Computed values

* nickel metavanadate (NiV2O6) (C2/m, no. 12): r²SCAN+U mean atomic volume 11 Å³/atom; vs observed: NiV2O6 (P-1): volume 10.88 Å³/atom (diffraction)